DFT results

TaCa5N4F2 (Amm2, no. 38) by r2SCAN => lattice constant a 6.993 Å, lattice constant b 9.608 Å, lattice constant c 5.785 Å
dipotassium sulfite (P-3m1, no. 164) by PBEsol => lattice constant a 5.936 Å, lattice constant c 6.959 Å; vs experiment: a = 5.915, c = 6.968 Å
AlTi4 (C2/c, no. 15) by r2SCAN => lattice constant a 7.156 Å, lattice constant b 13.26 Å, lattice constant c 4.464 Å
B2 VRu (Pm-3m) by PBEsol => lattice constant a 2.971 Å; vs experiment: a = 2.99 Å (diffraction)
Al4Pd3Ir (R3, no. 146), silicon substitutional on aluminum (next to 6 Al, 2 Ir and 5 Pd), 1 in 16 by r2SCAN => lattice constant a 6.895 Å, lattice constant c 8.292 Å, mean distance from the doped site to its 13 nearest neighbours 2.770 Å, change in volume per atom -0.445 %
GaZn7Ag3Sr3 (P1, no. 1), far pair by r2SCAN => lattice constant a 8.586 Å, lattice constant b 8.535 Å, lattice constant c 9.003 Å, shortest distance between the two Ga atoms 4.363 Å
BeHgS2 (I-42d), Ag substituting for Be, 1 in 8 by r2SCAN => lattice constant a 5.493 Å, lattice constant c 10.55 Å, mean distance from the doped site to its 4 nearest neighbours 2.447 Å, change in volume per atom 3.230 %
HgCd5Te6 (P1, no. 1), bismuth substitutional on tellurium (site 3 of 3), 1 in 18 by r2SCAN => lattice constant a 6.554 Å, lattice constant b 8.027 Å, lattice constant c 9.291 Å, mean distance from the doped site to its 4 nearest neighbours 2.830 Å, change in volume per atom 0.227 %
PdFr2F4 (P4/mmm, no. 123), aluminum substitutional on palladium, 1 in 4 by r2SCAN (remark: doubtful: the cell's symmetry or starting geometry may have kept it from a lower structure) => lattice constant a 6.760 Å, lattice constant c 4.035 Å, mean distance from the doped site to its 4 nearest neighbours 1.724 Å, change in volume per atom 0.583 %
rutile-type iridium(IV) oxide by r2SCAN (remark: doubtful) => lattice constant a 4.488 Å; vs experiment: a = 4.49, c = 3.14 Å (rutile)
dinickel boride (I4/mcm, no. 140), aluminum substitutional on boron, 6.25% Al by r2SCAN => lattice constant a 4.971 Å, lattice constant c 4.236 Å, mean distance from the doped site to its 10 nearest neighbours 2.257 Å, change in volume per atom 2.312 %
RhRu5 (C2/m, no. 12) by r2SCAN => lattice constant a 9.739 Å, lattice constant b 2.702 Å, lattice constant c 12.69 Å, density 12.45 g/cm³, mean distance to the nearest neighbour 2.627 Å, β of the conventional cell 103.6 °
MoSTe (P-6m2, no. 187) by r2SCAN+rVV10 => lattice constant a 3.343 Å, lattice constant c 13.33 Å
Ag3Au12Mn (P4/mmm, no. 123) by PBEsol => lattice constant a 4.098 Å, lattice constant c 15.97 Å
Cs2PtF4Cl2 (I4/mmm) by HSE06 => lattice constant a 7.111 Å, lattice constant c 8.691 Å, density 4.592 g/cm³, mean distance to the nearest neighbour 2.345 Å, mean distance from Cl to its nearest neighbour 2.302 Å
CuSbS2 (P-1) by r2SCAN => lattice constant a 4.748 Å, lattice constant b 6.346 Å, lattice constant c 12.62 Å